WC gives SrLaAgIn (F-43m) a volume of 29.1 Å³ per atom.
r²SCAN predicts that Y2Ir2Cu (No. 71) (uniaxial strain ∥ [010]: -3%) has a longest distance from Y to its first shell of neighbours of 3.562 Å and a mean transverse strain of 1.185 %.
HSE06+D3(BJ) gives ordered WS1.25Se0.75 (No. 156) a lowest optical phonon at the zone centre (negative if imaginary) of 22.92 cm⁻¹.
M06-SX predicts that In2AlP2As (No. 119) (biaxially strained by -1.6% in the (001) plane) has a calculated smallest direct gap of 1.865 eV.
r²SCAN predicts that Ti3S3Se2Te (No. 146) (at 1 gigapascals) has a density of states within about 0.2 eV of the Fermi level of 0.258 states/eV per atom.
r²SCAN predicts that SrCa4CdSe6 (No. 12) (biaxially strained by -2.4% in the (010) plane) has a calculated band gap of 2.51 eV.
PBEsol gives Ga4NP2Sb (No. 25) a lowest optical phonon at the zone centre (negative if imaginary) of 50.60 cm⁻¹.
rVV10 predicts that SnSSe (No. 31) (remark: without LO-TO splitting) has a highest zone-center phonon frequency of 291 cm⁻¹.
r²SCAN+SOC predicts that TiFeCoSi (No. 216) (biaxially strained by +1.5% in the (001) plane) has a calculated band gap of 0.00 eV.
vdW-DF2 predicts that SrSnSO6 (No. 149) has an elastic Debye temperature of 448.5 K.
HSE12 predicts that LaSc3S4 (Pm-3m) (-0.75% biaxial strain in the (001) plane) has a lowest optical phonon at the zone centre (negative if imaginary) of 95.21 cm⁻¹.
PET-OMAD-S (machine-learned potential) predicts that ZrTi2AgN (P4/mmm) (+2% uniaxial strain along [110]) has an energy relative to the unstrained cell of 3.840 meV/atom and a uniaxial stress, positive in tension of 4.154 GPa.
HSE06 gives SrPdMnGe2 (F222) (remark: doubtful) a volume of 20.3 Å³ per atom.
PBEsol gives NaCuS (P-6m2) a lowest optical phonon at the zone centre (negative if imaginary) of 136.0 cm⁻¹, a lattice thermal conductivity along the c axis at 300 K of 1.409 W/(m K) and a mean lattice thermal conductivity at 300 K with a single isotope of each element of 3.131 W/(m K).
r²SCAN predicts that Ga2STe2 (No. 8) (remark: doubtful: two programs disagree under PBEsol) has a mean distance from Ga to its nearest neighbour of 2.229 Å.
r²SCAN gives Ag2B2SeTe3 (C2) (+1.5% biaxial strain in the (001) plane) a static dielectric constant of 11.5.
HSE12s gives Sr3Bi2 (No. 164) a calculated band gap of 0.64 eV.
LDA predicts that PbCdSn2Se4 (No. 12) has a volume of 25.2 Å³ per atom.
In the lab, MgGeN2 (Pna21) shows a band gap of 4.28 eV (film, optical transmittance). OFR2 predicts that MgGeN2 (No. 194) has a calculated smallest direct gap of 0.405 eV.
HSE06 predicts that ordered Ga0.25In0.75As (No. 10) (at 6 gigapascals) has a volume of 20.7 Å³ per atom.
HSE06 predicts that Ir3PtGe4 (No. 123) has a density of states within about 0.2 eV of the Fermi level of 0.458 states/eV per atom.
TPSS gives AlPN2 (No. 115) (in the AlBN2 lattice) a density of states within about 0.2 eV of the Fermi level of 0.357 states/eV per atom and a mean Fermi velocity of 5.995 10⁵ m/s.
HSE06 predicts that Rb2MnF4 (No. 139) (remark: doubtful: two programs disagree under PBEsol) has a calculated band gap of 4.86 eV.
HSE06 predicts that BaV2O6 (No. 55) (remark: without LO-TO splitting) has a highest zone-center phonon frequency of 1038 cm⁻¹.